First-principles data

Rb4Y3BiO8 (space group P63/mmc) by G₀W₀@r²SCAN => calculated G0W0 band gap 4.52 eV
LiMgTaO4 (space group P4122) by DFT (r2SCAN) => mean atomic volume 11.2 Å³/atom
Y10Hf13N24 (space group P-3m1) by DFT (r2SCAN) => mean atomic volume 12.8 Å³/atom
SrTh3RuS3 (space group P4/mmm) by r²SCAN+rVV10 => mean atomic volume 24.4 Å³/atom
(001)-oriented Fe5Al2Ge surface (space group P4/nmm), slab: large by RPBE => RPBE adsorption energy of COOH 0.30 eV
Li2CdSiTe3Se (space group Cm) by HSE06+D3 => calculated lowest direct bandgap 2.18 eV, calculated band gap including spin-orbit coupling 1.99 eV, crystal density 4.79 g/cm^3, energy relative to the most stable decomposition products 29 meV atom⁻¹
strontium disilicide (SrSi2) (space group P6/mmm) by DFT (r2SCAN) => E_form -0.36 eV per atom; vs experimental value: SrSi2 (I41/amd): formation enthalpy = -120.9 kJ/mol, or -0.4177 eV/atom (298 K, Knudsen effusion mass spectrometry and weight loss)
RuOsSi2 (space group P21) by DFT (r2SCAN) => crystal density 10.90 g/cm^3, energy relative to the most stable decomposition products -1 meV atom⁻¹, cohesive energy of the solid 6.46 eV per atom